With r2SCAN, we obtain for HfRb2IBr5 (space group I4mm) ([110], [001] shear strain component = +0.75%) a one-third of the trace of the high-frequency dielectric tensor of 3.248 and a static refractive index n(0) averaged over directions of 1.802.
Calculations on NaBrF4 (space group I-4) with PBEsol yield an average nearest-neighbor distance of 1.962 Å and a mean distance between the sodium site and the 4 closest atoms of 2.225 Å.
With PET-OMat-S (machine-learned potential), we obtain for Al4P2AsSb (space group I-4) a mean atomic volume of 23.6 Å3/atom.
Calculations on ZrHfCN (space group P4/mmm) with LDA yield a formation energy from the elements of -1.63 eV/atom.
Calculations on AgRhMo (space group Imm2) with r2SCAN yield a mean atomic volume of 15.2 Å3/atom.
With HSE06+D3, we obtain for silicon tetrabromide (SiBr4) (space group I-43m) a density of 2.615 g/cc, an average nearest-neighbor distance of 2.189 Å, a unit cell dimension a of 7.615 Å and an average first-shell bond length around the Br site of 2.189 Å. Experiment gives SiBr4 (phase not stated) a density of 3.292 g/cm³ (202 K).
Calculations on AuYSrSe3 (space group Cmcm) with WC (remark: doubtful: it includes the strain energy of another functional's geometry) yield a formation energy from the elements of -1.50 eV/atom.
Calculations on NbZrAs (space group P4/nmm) with r2SCAN yield a formation energy from the elements of -0.94 eV/atom.
With AM05, we obtain for Au2SnSb2 (space group C2/m) a N(E) within ~0.4 eV of EF of 0.466 states/eV per atom.
Calculations on ZnPb2O3 (space group Immm) with r2SCAN yield a CBM effective mass of 0.24 m0.
With HSE06, we obtain for GaPtZr (space group P6_3/mmc) (uniaxially strained by +1.5% along [11-20], zero transverse strain) a calculated bandgap of 0.00 eV.
With HSE06, we obtain for InGaB2P4 (space group Amm2) a mean atomic volume of 16.7 Å3/atom.
With HSE06, we obtain for AlGaPd (space group F-43m) (remark: without LO-TO splitting) a highest phonon wavenumber at q = 0 (without LO–TO splitting) of 247 cm^-1.
With r2SCAN, we obtain for RuC2 (space group Immm) a formation energy from the elements of 0.83 eV/atom.
Calculations on ordered In0.5Ga0.5 (space group Fd-3m) with PBEsol yield a N(E) within ~0.2 eV of EF of 0.455 states/eV per atom.
Calculations on AlIn4NSb4 (space group R3m) with HSE06 yield a calculated bandgap of 0.00 eV.
Calculations on SeTe2 (space group P1) with LDA (remark: doubtful: the cells may differ in a second way, such as a distortion that only some of them made, so their differences needn't come from the stated change) yield a lowest q = 0 optical phonon frequency ν_opt (minus sign if imaginary) of 49.56 cm^-1.
With r2SCAN, we obtain for hafnium germanate (HfGeO4) (space group I-4m2) a unit cell dimension a of 3.816 Å, a unit-cell parameter c of 10.08 Å, a density of 7.127 g/cc, an average nearest-neighbor distance of 1.921 Å and a mean nearest-neighbour (NN) distance of germanium for a coordination number of 6 of 1.921 Å.
With HISS, we obtain for D022 hafnium trialuminide a N(E) within ~0.2 eV of EF of 0.243 states/eV per atom and a ⟨vF⟩ of 8.578 10⁵ m/s.
Calculations on zinc metavanadate (ZnV2O6) (space group Amm2) ((001) biaxial strain, ε = -1%) with MACE-MPA-0 (machine-learned potential) yield a mean atomic volume of 15.6 Å3/atom. In the lab, unstrained ZnV2O6 (C2) shows a volume of 11.07 Å³/atom (diffraction).
With sX-LDA, we obtain for ordered SnS1.75Se0.25 (space group R3m) (under 4.5 GPa pressure) a calculated bandgap of 1.23 eV.
With PET-OMAD-S (machine-learned potential), we obtain for Cd3Hg3Se2Te2S2 (space group Cm) a mean atomic volume of 29.1 Å3/atom.
Calculations on Ni2FeMn3 (space group P4/mmm) ((110) biaxial strain, ε = -3%) with SevenNet-l3i5 (machine-learned potential) (remark: doubtful: it relaxed to a cell whose proportions differ from the given one's by over 8%; without LO-TO splitting) yield a highest phonon wavenumber at q = 0 (without LO–TO splitting) of 275 cm^-1.
With HSE06, we obtain for In2Rh (space group Fm-3m) (remark: doubtful) a N(E) within ~0.2 eV of EF of 0.418 states/eV per atom.
With PET-OMat-S (machine-learned potential), we obtain for Y6AsPS4 (space group C2/m) an incompressibility of 86 GPa.
Calculations on Pd2LaMgLi (space group I-4m2) (+0.8% strain applied along the [100] axis) with PET-OMAD-S (machine-learned potential) yield a lowest q = 0 optical phonon frequency ν_opt (minus sign if imaginary) of 74.15 cm^-1.
With optB88-vdW, we obtain for CaSc2Ru (space group P4/mmm) a mean atomic volume of 23.6 Å3/atom.
Calculations on ordered InP0.2As0.8 (space group I-4m2) ((001) biaxial strain, ε = -1.2%) with PBEsol yield a lowest q = 0 optical phonon frequency ν_opt (minus sign if imaginary) of 41.80 cm^-1.
With r2SCAN, we obtain for palladium tetrafluoride (PdF4) (space group I4_1md) a formation energy from the elements of -1.36 eV/atom.
Calculations on ordered Ge0.5Si0.5C (space group R3m) (under 10 GPa pressure) with LDA yield a mean atomic volume of 10.9 Å3/atom.
With PET-OMAD-S (machine-learned potential), we obtain for YAuSTe (space group R-3m) (remark: without LO-TO splitting) a highest phonon wavenumber at q = 0 (without LO–TO splitting) of 284 cm^-1.
Calculations on hafnium trisulfide (HfS3) (space group P2_1/m) (-1.5% strain applied along the [010] axis) with rev-vdW-DF2 yield a mean atomic volume of 20.2 Å3/atom.